## GeCSi6 in Cm, -3.6% biaxial strain in the (100) plane
PBEsol results
density of states within about 0.2 eV of the Fermi level: 0.169 states/eV per atom
energy relative to the unstrained cell: 31.42 meV/atom
mean in-plane stress, positive in tension: -7.681 GPa

## Ti2Sn in P63/mmc, +0.5% biaxial strain in the (0001) plane
PBEsol results
energy relative to the unstrained cell: 0.706 meV/atom
mean in-plane stress, positive in tension: 1.559 GPa

## MgBeZn2S4 in R3m, +1.2% uniaxial strain along [1-100]
PET-MAD-S 1.6 (machine-learned potential) results
energy relative to the unstrained cell: 0.669 meV/atom
uniaxial stress, positive in tension: 0.992 GPa

## manganese(II) sulfide in P63/mmc, at 9 GPa
WC results
remark: doubtful
mean Fermi velocity: 2.593 10⁵ m/s

## Ta2TiC3 in I4/mmm
PBEsol results
resistivity times mean free path, ρλ (along c): 8.424 10⁻¹⁶ Ω m²

## chalcopyrite ZGP, -3% biaxial strain in the (001) plane
AM05 results
electron effective mass: 0.32 electron masses

## Tl6SiGeF14 in Cmmm
PBE results
calculated band gap: 3.55 eV

## In4GaP5 in Imm2
LAK results
hole mass (harmonic mean over directions): 0.264 m_e

## ordered Sn0.25Ge0.75 in P-4m2, +1% biaxial strain in the (110) plane
PBEsol results
density of states within about 0.2 eV of the Fermi level: 0.059 states/eV per atom
energy relative to the unstrained cell: 1.492 meV/atom
mean in-plane stress, positive in tension: 0.978 GPa

## Sc3P2 in P4/m, -0.5% biaxial strain in the (001) plane
PBE results
lattice constant a: 10.06 Å
lattice constant c: 3.775 Å
density: 3.423 g/cm³
mean distance to the nearest neighbour: 2.613 Å
shortest distance from Sc to its first shell of neighbours: 2.554 Å
longest distance from Sc to its first shell of neighbours: 3.047 Å

## yttrium tantalate in P21/c
r2SCAN results
lattice constant a: 5.853 Å
lattice constant b: 4.961 Å
lattice constant c: 5.776 Å
density: 7.041 g/cm³
mean distance to the nearest neighbour: 2.014 Å
β of the conventional cell: 110.1 °
measured: YTaO4 (phase not stated): density 7.5 g/cm³ (Nb-activated phosphor)

## Ti2CuAl in P3m1
PBE results
resistivity times mean free path, ρλ (in the basal plane): 14.57 10⁻¹⁶ Ω m²
resistivity times mean free path, ρλ (along c): 51.91 10⁻¹⁶ Ω m²

## InMnO3 in P63/mmc, spins ferromagnetic
r2SCAN results
magnetic moment: 0.80 μB per atom

## La4310 in I4/mmm
revPBE results
remark: doubtful
magnetic moment: 0.03 μB per atom

## MgPbO2, ultrathin sheet, +1.5% biaxial strain in its plane
RPBE results
remark: doubtful
electron affinity: 1.91 eV

## W2Si3C5 in R3m
PET-OMAD-S (machine-learned potential) results
elastic constant C44: 66.53 GPa

## YNi5 in P6/mmm
LDA results
density of states within about 0.2 eV of the Fermi level: 1.219 states/eV per atom
largest spin moment on one atom: 0.000 μB
spin polarisation near the Fermi level: -20.27 %

## 27R-SiC in R3m, +3% biaxial strain in the (0001) plane, other dimensions held
LAK results
hole mass (harmonic mean over directions): 0.504 m_e
measured: unstrained SiC (alpha, wurtzite, P63mc): hole mass 1 m_e (300 K)

## Mo6TlTe8 in R-3
PBE results
calculated band gap: 0.00 eV

## rocksalt strontia
rigid-ion Morse (force field) results
volume: 17.0 Å³ per atom
measured: volume 17.19 Å³/atom (298 K, diffraction)

## HfW2TiO8 in Pm, -3% uniaxial strain along [010]
PET-OMat-S (machine-learned potential) results
remark: doubtful: it relaxed to a cell whose proportions differ from the given one's by over 8%
energy relative to the unstrained cell: 9.075 meV/atom
uniaxial stress, positive in tension: -7.768 GPa

## GaAl3PAs3 in R3m, -2% biaxial strain in the (0001) plane
PET-MAD-S 1.6 (machine-learned potential) results
volume: 21.6 Å³ per atom

## GaAlPSb in R3m, -0.75% biaxial strain in the (0001) plane
PBEsol results
remark: doubtful
density of states within about 0.2 eV of the Fermi level: 0.034 states/eV per atom

## MgCdZn8Se10 in P3m1, +1.5% biaxial strain in the (10-10) plane
r2SCAN results
lattice constant c: 33.87 Å
density: 4.999 g/cm³
mean distance to the nearest neighbour: 2.482 Å
shortest distance from Se to its first shell of neighbours: 2.466 Å
longest distance from Se to its first shell of neighbours: 2.668 Å
strain normal to the (10-10) plane: -1.265 %

## Ti3SiO8 in Cmmm
PBEsol results
remark: without LO-TO splitting
highest zone-center phonon: 820 cm⁻¹

## wurtzite cadmium telluride
PBEsol results
density: 5.884 g/cm³
mean distance to the nearest neighbour: 2.801 Å
lattice constant a: 4.569 Å
lattice constant c: 7.494 Å
mean distance from the Cd site to its 4 nearest neighbours: 2.802 Å
measured: density 5.9 g/cm³ (wurtzite, 300 K), a = 4.57, c = 7.47 Å (hexagonal)

## CaZrO2I2 in P4mm, at 0.5 GPa
r2SCAN results
calculated smallest direct gap: 2.787 eV

## Hg3SeTe2 in Imm2
Stillinger-Weber (force field) results
volume: 31.8 Å³ per atom

## BaSrIrO4 in I4mm, +0.8% biaxial strain in the (001) plane
vdW-DF-C09 results
density of states within about 0.2 eV of the Fermi level: 0.545 states/eV per atom

## InAuSb2 in P3m1
PBE results
density of states within about 0.2 eV of the Fermi level: 0.520 states/eV per atom
mean Fermi velocity: 6.532 10⁵ m/s

## TiTa2NbC4 in Cmmm, +1.6% biaxial strain in the (001) plane
MACE-MPA-0 (machine-learned potential) results
energy relative to the unstrained cell: 11.35 meV/atom
mean in-plane stress, positive in tension: 10.10 GPa

## NiPt in P-6m2
PBEsol results
magnetic moment: 0.54 μB per atom
measured: NiPt (disordered, Fm-3m): saturation moment per atom 0.25 μB (disordered, vibrating sample magnetometer)